Calculated properties

At the r2SCAN+SOC level, Cd2Be2STe3 (P3m1) shows a volume of 26 Å³/atom.

Measurements on MgSe (Fm-3m) find a = 5.45 Å (rock-salt, 298 K) and a density of 4.2 g/cm³ (rock salt). At the r2SCAN level, rock-salt MgSe (Fm-3m) shows a lattice constant a of 5.464 Å, a density of 4.204 g/cm³, a mean distance to the nearest neighbour of 2.732 Å and a mean distance from Se to its 6 nearest neighbours of 2.732 Å.

When YInO3 (P63cm) is measured, the band gap is 3.8 eV (powder, diffuse reflectance edge). According to AM05, YInO3 (Pna21) has a computed band gap of 2.8 eV.

At the HSE06 level, MgPdZn2 (I4/mmm) shows a lowest optical phonon at the zone centre (negative if imaginary) of 111.3 cm⁻¹.

According to PBEsol, Ga5N2PAs2 (R3m) has a volume of 17 Å³/atom.

According to r2SCAN, NbW3TiC5 (P3m1) has a magnetic moment of 0.0 μB/atom.

At the TM level, BaMgC2N4 (P2/m) (remark: doubtful: the cell and its end members may not have kept one structure) shows an energy of mixing from MgCN2 and BaCN2 in the R-3m structure of 92.95 meV/atom.

According to PBEsol, Al6P5As (P-4m2) has a long-wavelength refractive index (mean over directions) of 2.922.

According to r2SCAN+rVV10, Hf2ZrSnSe8 (C2/m) has a density of 6.436 g/cm³, a mean distance to the nearest neighbour of 2.681 Å, a lattice constant a of 12.41 Å, a lattice constant b of 7.581 Å, a lattice constant c of 9.037 Å and a β of the conventional cell of 133.3 °.

According to LDA, NaAlSe2 (C2/c) (remark: doubtful: it relaxed to a cell whose proportions differ from the given one's by over 8%) has a formation energy of -1.0 eV/atom.

As measured, Mg3V2O8 (Cmce) has an optical gap of 3.85 eV (fundamental absorption boundary, optical absorption). According to DSH, Mg3V2O8 (Cmce) has a computed band gap of 6.8 eV.

At the r2SCAN level, Na3CrH6 (R-3) shows a lattice constant a of 5.437 Å, a lattice constant c of 13.13 Å, a density of 1.883 g/cm³ and a mean distance to the nearest neighbour of 1.889 Å.